At the rev-vdW-DF2 level, tetragonal MgS2Sn (P4mm) (remark: doubtful: the cell is unstable against strain in DFT) shows a c11 of 11.53 GPa, a c12 of 143.2 GPa, a c13 of 4.74 GPa, a c33 of 24.04 GPa and a c44 of 0.94 GPa.
At the GGA-PBEsol level, monoclinic silver aluminum telluride (AgAlTe2) (Pm) (-1.5% uniaxial strain parallel to [100]) shows a calculated band gap Eg of 0.00 eV. As measured, unstrained AgAlTe2 (I-42d) has a band gap of 2.27 eV (300 K, room-temperature measurement quoted from Tell et al.).
At the DFT-LDA level, monoclinic CoFeMnNi (P2/m) (-2.25% biaxial strain in (001), no Poisson relaxation) shows an electronic density of states near the Fermi level (within about 0.2 eV) of 1.460 states/eV per atom, a mean Fermi velocity ⟨vF⟩ of 2.279 10⁵ m/s, a spin polarization near the Fermi level of 10.72 % and a largest on-site spin moment of 2.118 μ_B.
At the MACE-MPA-0 (machine-learned potential) level, hexagonal N3TaW2 (P-62c) ((0001) in-plane biaxial strain of -1.2%) shows a strain energy Es of 8.721 meV/atom and a mean biaxial stress (tension positive) of -11.87 GPa.